Calculated properties

Q: What does PBEsol give for ordered In0.25Al0.75P(010) [Cm, #8] (7.9 Å thin film)?
A: The electron affinity is 3.92 eV.

Q: What does SOGGA give for Cl3HMn [P-1, #2] (remark: not the ground state; doubtful)?
A: The conduction-band effective mass is 2.12 mₑ.

Task: estimate the r2SCAN result for a neutral Se vacancy defect (site 1 of 2) in BiCr4Se8 [R-3m, #166] (26-atom simulation cell, with respect to the elemental phases).
Answer: formation energy E_f 1.07 eV

Q: What does LDA give for a neutral Mg-on-La antisite in CaMg6La [P-6m2] (48-atom cell, from the pure elements) (remark: doubtful: it includes the strain energy of another functional's geometry)?
A: The formation energy E_f is 0.85 eV.

Q: What does HSE06 give for fergusonite LuNbO4(010) (16.2 Å thin film)?
A: The mean nearest-neighbour (NN) spacing is 1.921 Å, the height difference between the highest and lowest nuclei in the film is 15.49 Å and the minimum nearest-neighbour distance is 1.828 Å.

Q: What does r2SCAN give for a neutral As vacancy in Ga2NAs [R3m] (28-atom cell)?
A: The average outward displacement of the defect's nearest neighbors is -0.206 Å and the largest host-atom relaxation distance is 0.453 Å.

Q: What does PBEsol+DMFT give for Ge substituting for Fe (next to 8 Fe) in D03 Fe3Ga [Fm-3m, #225] (doped with 4.17% germanium)?
A: The largest screened d-shell local moment in the paramagnetic phase is 2.272 Bohr magnetons and the largest equal-time local magnetic moment of any d shell is 2.573 Bohr magnetons.

Task: estimate the r2SCAN result for Hf substituting for W in Rh3W [P6_3/mmc, #194] (site fraction 1/6).
Answer: unit-cell parameter a 5.478 Å, cell parameter along the c axis 4.366 Å, average nearest-neighbor distance at the 12-coordinate dopant site 2.755 Å and change in average atomic volume 1.041 %

Task: estimate the HSE06 result for Sb substituting for Sn in O4PtSn [P2/m, #10] (site fraction 1/4) (remark: doubtful: it includes the strain energy of another functional's geometry).
Answer: substitution energy 1.44 eV

Task: estimate the r2SCAN result for Mo4BSi [P4/mcc].
Answer: atomic volume 13.3 Å3/atom

Task: estimate the MACE-MPA-0 (machine-learned potential) result for Mn3Sn2(10-11) [R-3m, #166] (8.9 Å thin film) (remark: not the ground state).
Answer: surface formation energy 0.97 J m⁻²

Task: estimate the vdW-DF2 result for FSeY(11-20) [P6_3/mmc, #194] (5.9 Å thin film).
Answer: electron affinity 3.96 eV

Q: What does r2SCAN give for Sr substituting for La in Bi5HfLa3 [P6_3/mcm, #193] (site fraction 1/12)?
A: The substitution energy is 0.55 eV.

Q: What does PBEsol+DMFT give for MoNiTi2 [P4/mmm, #123]?
A: The largest screened d-shell local moment in the paramagnetic phase is 0.113 Bohr magnetons, the largest equal-time local magnetic moment of any d shell is 1.738 Bohr magnetons and the quasiparticle mass enhancement factor m*/m_b is 1.179.

Q: What does r2SCAN give for a neutral In vacancy defect (site 3 of 3) in Al4AsIn3P6 [Cm, #8] (supercell of 42 atoms) (remark: doubtful: the moment doesn't fit the electron count, so bands are partly filled on this k-mesh)?
A: The cell spin magnetic moment is 2 Bohr magnetons and the maximum spin magnetic moment on a single atom is 0.454 Bohr magnetons.

Q: What does MACE-MPA-0 (machine-learned potential) give for Au3PdSn6 [P2_1/c, #14]?
A: The B_0 is 57 GPa.

Task: estimate the r2SCAN result for InMg2Ti3 [Amm2, #38].
Answer: computed E_g 0.00 eV

Task: estimate the r2SCAN result for a film, in (110) orientation, of AlFeHfRh (about 9 Å thick, with indium in place of the outermost aluminum).
Answer: mean density of states in a window of roughly ±0.2 eV centred on E_F 0.400 states/eV per atom, spin polarization near the Fermi level -17.51 % and maximum spin magnetic moment on a single atom 2.199 Bohr magnetons

Task: estimate the PBEsol result for F6NaPdTl2(100) [I4/mmm, #139] (5.9 Å thin film).
Answer: surface formation energy 0.29 J m⁻²

Task: estimate the OFR2 result for Mo substituting for Ta in M'-GdO4Ta (doped with 25% molybdenum).
Answer: cell spin magnetic moment 29 Bohr magnetons and maximum spin magnetic moment on a single atom 6.660 Bohr magnetons

Q: What does MN15-L give for a neutral Mg vacancy (site 2 of 4) in Mg4Sn3Ge3O16 [P3m1] (26-atom cell)?
A: The cell spin magnetic moment is 2 Bohr magnetons and the maximum spin magnetic moment on a single atom is 0.388 Bohr magnetons.

Task: estimate the optPBE-vdW result for a neutral Mn-on-Cu antisite in Cu2GaMn [P4/mmm, #123] (supercell of 32 atoms).
Answer: mean density of states in a window of roughly ±0.4 eV centred on E_F 0.526 states/eV per atom, spin polarization near the Fermi level -4.37 %, cell spin magnetic moment 3.588 Bohr magnetons and maximum spin magnetic moment on a single atom 3.097 Bohr magnetons

Q: What does r2SCAN+SOC give for HfPo(001) [Fm-3m, #225] (8.9 Å thin film)?
A: The E_vac − E_F is 3.38 eV.

Task: estimate the PBEsol result for Ru substituting for Mn in MnGa4 [R-3m] (1 in 6).
Answer: substitution energy 0.16 eV

Q: What does PBEsol give for a film, in (001) orientation, of NiTi3 (about 8 Å thick, with copper in place of the outermost nickel)?
A: The E_vac − E_F is 4.04 eV.

Q: What does PBEsol give for the (001) surface of MnP-type FeAs [Pnma] (11.8 Å film) (remark: not the ground state)?
A: The computed E_g is 0.00 eV.
Experiment gives bulk FeAs (Pnma) a band gap of 0 eV (metallic, no gap).

Task: estimate the r2SCAN result for PuRh3(111) [Pm-3m, #221] (4.5 Å thin film).
Answer: mean nearest-neighbour (NN) spacing 2.691 Å, height difference between the highest and lowest nuclei in the film 2.655 Å and minimum nearest-neighbour distance 2.648 Å

Task: estimate the LDA result for N substituting for O in IK2LaO6 [Fm-3m, #225] (doped with 4.17% nitrogen).
Answer: cell spin magnetic moment 1 Bohr magnetons and maximum spin magnetic moment on a single atom 0.793 Bohr magnetons

Q: What does r2SCAN give for the (110) surface of Ca2YZn3 [P4/mmm] (5.0 Å film)?
A: The mean nearest-neighbour (NN) spacing is 2.922 Å, the height difference between the highest and lowest nuclei in the film is 2.883 Å and the minimum nearest-neighbour distance is 2.854 Å.

Task: estimate the LDA result for As substituting for Cr in rocksalt CrN (site fraction 1/16) (remark: not the ground state; doubtful: it includes the strain energy of another functional's geometry).
Answer: substitution energy 2.90 eV

Task: estimate the HSE06 result for a neutral Fe vacancy defect in FeHfMnSi2 [I-4m2, #119] (supercell of 25 atoms).
Answer: mean density of states in a window of roughly ±0.4 eV centred on E_F 0.287 states/eV per atom, spin polarization near the Fermi level -16.02 %, cell spin magnetic moment 25.84 Bohr magnetons and maximum spin magnetic moment on a single atom 3.424 Bohr magnetons

Q: What does PBEsol give for SSeSn4Te2 [Pm, #6]?
A: The longitudinal sound velocity v_l (polycrystalline) is 3.080 km/s, the S-wave velocity of the polycrystalline material is 1.773 km/s and the elastic-constant Debye temperature T_D is 192.5 K.